Q: What does GFN1-xTB (tight binding) give for the P(S) defect in NbSSe [R3m, No. 160] (8.33% P)?
A: The DOS within ~0.4 eV of E_F is 0.920 states/eV per atom.

Task: estimate the DFT (LDA) result for Mo2S3Se [Pm, No. 6] (remark: doubtful).
Answer: conduction-band effective mass 0.58 m_0

Task: estimate the PET-OMat-S (machine-learned potential) result for Bi4Se3Te3 [P2/m] (remark: doubtful: it includes the strain energy of another functional's geometry).
Answer: E_form -0.28 eV per atom

Q: What does DFT (LDA) give for the (110) face of AlRu2Nb [P4/mmm, No. 123] (4.3 Å film)?
A: The surface energy σ is 2.54 J/m².

Q: What does DFT (LDA) give for the (001) face of Cu2Co [I4/mmm, No. 139] (16.5 Å film)?
A: The net magnetization is 0.50 Bohr magnetons per atom.

Task: estimate the DFT (PBE) result for the (100) face of CuLiBr2 [Pmn21, No. 31] (4.0 Å film).
Answer: conduction band minimum below the vacuum level 2.74 eV

Q: What does DFT (PBEsol) give for RhMo [P-6m2, No. 187]?
A: The E_form is -0.12 eV per atom.

Q: What does DFT (PBE) give for MoWGeSi3 [Amm2, No. 38]?
A: The length of lattice vector a is 4.606 Å, the b is 4.602 Å, the cell length c is 7.973 Å, the mass per unit volume is 8.582 g cm⁻³, the nearest-neighbor distance averaged over all atoms is 2.624 Å and the shortest interatomic distance d_min is 2.599 Å.

Q: What does SevenNet-l3i5 (machine-learned potential) give for YSc4Al2InN8 [Pm]?
A: The E_form is -1.35 eV per atom.

Measurements on GaTe (C2/m) find a band gap of 1.67 eV (nanostructure, 4 layers, room-temperature photoluminescence peak).
Task: estimate the PBE+D3(BJ) result for a free-standing 2D crystal of GaTe (gallium(II) telluride) [R3m, No. 160] (1 layer).
Answer: theoretical bandgap energy 1.53 eV

Q: What does rev-vdW-DF2 give for a sheet of MnNiP2S6 [C2] (1 layer)?
A: The nearest-neighbor distance averaged over all atoms is 2.142 Å, the vertical distance between the top and bottom atoms is 3.170 Å and the length of lattice vector a is 5.890 Å.

Q: What does DFT (r2SCAN) give for the Sb(Sn) defect (site 2 of 4) in Sn4SiGe5 [Imm2, No. 44] (12.5% Sb)?
A: The DOS within ~0.4 eV of E_F is 0.166 states/eV per atom.

In the lab, bulk SiO2 (P42/mnm) shows an optical gap of 8.75 eV (single crystal, 290 K, optical absorption threshold).
Q: What does HSE06@PBE give for the (100) surface of SiO2 [Pna21] (10.2 Å film)?
A: The theoretical minimum direct band gap is 4.205 eV.

In the lab, bulk RbH (Fm-3m) shows a band gap of 4.91 eV (powder, optical transmission).
Q: What does DFT (PBEsol) give for the (110) face of rocksalt rubidium hydride [Fm-3m, No. 225] (10.5 Å film)?
A: The theoretical minimum direct band gap is 2.313 eV.

In experiments on unstrained GaSe (R3m), the band gap is 2.0 eV.
Task: estimate the DFT (LDA) result for 3R-gallium(II) selenide (under -1% of biaxial strain in the (0001) plane).
Answer: theoretical largest energy gap near the Fermi level 0.852 eV and theoretical HOMO-LUMO energy gap ΔE_HL 0.852 eV

Q: What does PET-OMat-S (machine-learned potential) give for VSb2 [I4/mcm]?
A: The E_form is -0.06 eV per atom.